First-principles data

W<sub>2</sub>Nb in #63 | MACE-MPA-0 (machine-learned potential) | volume 16.7 Å³/atom
Mg3ZnCd in Imm2 | PBEsol | volume 20.6 Å³/atom
ordered SrMg<sub>0.5</sub>Cd<sub>0.5</sub>Al<sub>4</sub> in #71 | BEEF-vdW | volume 22.7 Å³/atom
AgNi2Ga in P4/mmm | HSEsol | volume 12.5 Å³/atom
SiSn in P3m1, +1.2% biaxial strain in the (10-10) plane | PBEsol | volume 27.2 Å³/atom
PdAuZn in #107 | HSE12s (remark: doubtful: it relaxed to a cell whose proportions differ from the given one's by over 8%) | volume 15.4 Å³/atom
CaOF in C2/m | PET-MAD-S 1.6 (machine-learned potential) | volume 13.1 Å³/atom
SnGe2Si2 in Cm | PBEsol | volume 23.7 Å³/atom
ZrZnIn in #194 | r2SCAN+rVV10 | volume 19.1 Å³/atom
ordered Sr<sub>0.5</sub>Ca<sub>0.5</sub>Br<sub>2</sub> in #65 | PET-MAD-S 1.6 (machine-learned potential) | volume 36.5 Å³/atom
rock-salt PbTe in #225 | r2SCAN | volume 34.9 Å³/atom [measured: volume 33.73 Å³/atom (diffraction)]
Cd<sub>2</sub>OS in #156, at a pressure of 1.5 GPa | optPBE-vdW | volume 21.0 Å³/atom
In3Bi3S2Se2Te5 in Cm | rVV10 | volume 31.5 Å³/atom
PbSiGe2 in C2/m | PBEsol | volume 25.9 Å³/atom
In4GaSb5 in R3m | TM (remark: doubtful: the cell isn't fully relaxed) | volume 33.2 Å³/atom
Ga<sub>2</sub>TeS<sub>4</sub> in #12 | r2SCAN+D3(BJ) | volume 23.5 Å³/atom